Simulation summary

Cs₂SiAs₂(1 3 0) surface (Ibam, orthorhombic), Cs-terminated, with As and CsAs beneath, from the bulk band edges
functional: HSE06
electron affinity (EA): 0.27 eV

NiN₄H₁₀S₂O₈(0 0 1) surface (P-1, triclinic), H-terminated, with H and 2 O beneath, from the bulk band edges
functional: r2SCAN+U+rVV10
electron affinity (EA): 1.95 eV

CuMg2AlSe4 (I-42m), (101) surface, ending in half a plane of Cu over Se, from the bulk band edges
functional: r²SCAN
electron affinity (EA): 3.49 eV

tetragonal AuCsI₃ perovskite(1 0 1) surface (I4/mmm, tetragonal), terminated by half a layer of Au, with I beneath, from the bulk band edges
functional: r2SCAN+rVV10
electron affinity (EA): 5.19 eV

PbFe₂As₂O₁₀H₂(2 0 -1) surface (C2/m, monoclinic), O-terminated, with O, As, H and O beneath, from the bulk band edges
functional: HSE06
electron affinity (EA): 6.02 eV

AlAgSeS(1 1 0) surface (Cc, monoclinic), Ag-terminated, with Se and Ag beneath, from the bulk band edges
functional: r²SCAN
electron affinity (EA): 3.73 eV

C₂₄H₁₈CuN₂O₈(1 0 1) surface (P-1, triclinic), terminated by OH (out of OH₂), with C₂OH (out of C₃OH), C₅O₂H₃ (out of C₅O₂NH₄) and Cu beneath, from the bulk band edges
functional: r2SCAN+rVV10
electron affinity (EA): 4.60 eV

Mn2TiO4 (P4322), (100) surface, ending in half a plane of O over 2 Mn, from the bulk band edges
functional: HSE06
electron affinity (EA): 1.93 eV

indium selenide (InSe) (Pnnm, orthorhombic), (0 1 0)-oriented surface, Se-terminated, with In beneath, from the bulk band edges
functional: HSE06
electron affinity (EA): 5.15 eV
experiment: InSe (layered, R3m): electron affinity 4.45 eV (few layers)

wolframite-type MoMgO₄(1 1 0) surface, terminated by 2 O, with MgMo beneath, from the bulk band edges
functional: HSE06
electron affinity (EA): 5.13 eV

Ga₂SrSb₂O₇(0001) surface (R32, rhombohedral), terminated by half a layer of Sr, with 3 O beneath, from the bulk band edges
functional: HSE06
electron affinity (EA): 0.92 eV

Ag₂GeTe₂Se(1 1 0) surface (Cmc2₁, orthorhombic), GeTeSe-terminated, with Ag beneath, from the bulk band edges
functional: HSE06
electron affinity (EA): 4.87 eV

ordered Cd₀.₅Zn₀.₅Se(0 0 1) surface (P-4m2, tetragonal), terminated by half a layer of Zn, with Se beneath, from the bulk band edges
functional: r2SCAN+rVV10
electron affinity (EA): 4.39 eV

rutile SnO₂(1 0 1) surface (P4₂/mnm, tetragonal), O-terminated, with Sn beneath, from the bulk band edges
functional: HSE06
electron affinity (EA): 5.78 eV
experiment: SnO2 (P42/mnm): electron affinity 4.8 eV

gold indium oxide (AuInO₂) (R-3m, rhombohedral), (01-15)-oriented surface, terminated by half a layer of Au, with O beneath, from the bulk band edges
functional: r²SCAN
electron affinity (EA): 4.75 eV

M-TaGdO₄(1 1 0) surface, GdO-terminated, with O beneath, from the bulk band edges
functional: HSE06
electron affinity (EA): 0.48 eV